Simulation summary

GGA-PBEsol gives MgMnCo4Au2N2 in I4/mmm, no. 139 (remark: without LO-TO splitting) a maximum zone-center phonon frequency (no LO-TO splitting) of 623 cm^-1.

TASK predicts that Pb3Zn2Te5 in I-4m2, no. 119 has an electron effective mass of 1.44 m0.

rVV10 predicts that Hf3PtSe8 in P-3m1, no. 164 has a single-crystal elastic constant C33 of 40.66 GPa, a single-crystal elastic constant C44 of 12.48 GPa and a Poisson's ratio (Voigt–Reuss–Hill average) of 0.240.

vdW-DF-cx predicts that ordered Sn0.3Si0.7 in I-4m2, no. 119 ([110] axis strained uniaxially by -1.5%) (remark: doubtful: the average over energy may be far from the value at the Fermi level itself, and can even change the other way) has a density of states within about 0.2 eV of the Fermi energy of 0.136 states/eV per atom.

HSE gives SrCa2SSe2 in Immm, no. 71 (under biaxial strain of -2.4% in the (001) plane) a theoretical electronic band gap of 2.83 eV.

MACE-MPA-0 (machine-learned potential) gives Ge3Si6C in Cm, no. 8 (+3% [001] uniaxial strain, lateral dimensions fixed) a lowest Γ-point phonon frequency excluding acoustic modes (imaginary reported as negative) of 97.23 cm^-1.

GLLB-SC gives Cd2Ge2P3As in C2, no. 5 a directionally averaged hole effective mass (harmonic mean) of 0.154 m0.

Experimentally, unstrained YAlO3 (P63/mmc) has a volume of 12.34 Å³/atom (diffraction). GAM predicts that YAlO3 in P3m1, no. 156 (under biaxial strain of -2% in the (0001) plane) has an average volume per atom of 12.9 Å³/atom.